Simulation summary

## V48Ga15BC16 (001) surface (Pmm2)
r2SCAN results
E_surf: 2.57 J/m2

## BWO (Aea2)
r2SCAN results
density: 9.23 g/cm^3
signed distance to the hull of all other phases (positive above): -44 meV per atom
cohesive energy per atom: 5.13 eV atom⁻¹
experiment: Bi2WO6 (Pca21): density = 9.5 g/cm³

## NiRhBi4 (P21/c)
r²SCAN+rVV10 results
ΔEf: -0.04 eV atom⁻¹

## Ag3SbSe4 (103) surface (I-42m)
r²SCAN+rVV10 results
remark: perhaps lowered by a distortion
E_surf: 0.39 J/m2

## germanium diselenide (P-3m1)
r²SCAN+rVV10 results
density: 5.55 g/cm^3
signed distance to the hull of all other phases (positive above): 122 meV per atom
cohesive energy per atom: 3.32 eV atom⁻¹
experiment: GeSe2 (amorphous): density = 4.22 g/cm³; GeSe2 (phase not stated): cohesive energy = 3.14 eV per atom (heats of formation)

## Gd6Al9SiO23N (C2), site: Gd1
an estimate of Ce³⁺'s light (PBEsol ΔSCF and a learned potential's force constants, scaled to measurement) results
estimated Ce³⁺ 5d→4f emission energy: 1.86 eV

## Mg2Zn7Sn2TeO16 (C2221), Li_Zn
the study of a defect (r²SCAN, against HSE06's band edges, with one trapped carrier's self-interaction removed) results
defect formation energy (DFE) with EF at the center of the band gap, under defect-favoring growth conditions: 0.91 eV

## La8CuTe7 (Fm-3m)
r²SCAN+rVV10 results
ΔEf: -1.61 eV atom⁻¹

## La3BiO6 (R-3)
r²SCAN+rVV10 results
density: 6.67 g/cm^3
signed distance to the hull of all other phases (positive above): 67 meV per atom
cohesive energy per atom: 6.33 eV atom⁻¹

## Zn2GaPN4 (102) surface (I-4)
r²SCAN+rVV10 results
electron affinity Eea calculated with a semilocal XC functional: 3.42 eV
ionization potential (semilocal DFT): 6.30 eV

## BaAg2GeS4 (I-42m)
HSE06 results
theoretical E_gap: 1.66 eV
experiment: band gap = 2.12 eV (tetragonal)

## zirconium(IV) nitride (R-3m)
PBEsol results
cell volume per atom: 13.6 Å³/atom
experiment: Zr3N4 (I-43d): volume = 10.94 Å³/atom (diffraction)

## Y2Ti3O7S2 (Cmc21)
evGW0 results
theoretical E_gap: 3.14 eV

## HfRu2In2 (001) surface (I4/mmm)
r2SCAN results
electron work function: 3.36 eV

## Rb2ZrSb2Te6 (C2/m), neutral Sb vacancy
r²SCAN+rVV10 results
total magnetic moment change ΔM upon vacancy formation: 0.00 μ_B

## Li3Pr4InMo8O32 (C2)
r²SCANh results
cell volume per atom: 12.8 Å³/atom

## SrCu2O4 (P4/mnc)
r²SCAN+U results
density: 4.74 g/cm^3
signed distance to the hull of all other phases (positive above): 83 meV per atom

## Sr4Hf3O10 (I4/mmm)
r2SCAN results
cell volume per atom: 14.5 Å³/atom

## HgZn3S4 (I-42m)
r2SCAN results
density: 5.19 g/cm^3
signed distance to the hull of all other phases (positive above): 18 meV per atom
cohesive energy per atom: 2.85 eV atom⁻¹

## Ni3Pt13Cu2 (P-31m)
r2SCAN results
cell volume per atom: 14.4 Å³/atom

## Rb4AsBr3 (P21)
r²SCAN+rVV10 results
modulus of elasticity in shear: 7 GPa
Young's modulus E: 18 GPa

## Ta3Ni4Be2Si2 (121) surface (Immm), without spin polarization
r2SCAN results
electron work function: 4.65 eV

## HfVP (Pnma), H_i
r2SCAN results
binding energy of a single interstitial H atom: -0.21 eV
V(host + one H atom) − V(host): 2.4 Å^3
total magnetic moment of the cell with one extra H atom relative to the pristine cell: 0.00 μ_B

## HfGa2-type TiAl2
r2SCAN results
ΔEf: -0.47 eV atom⁻¹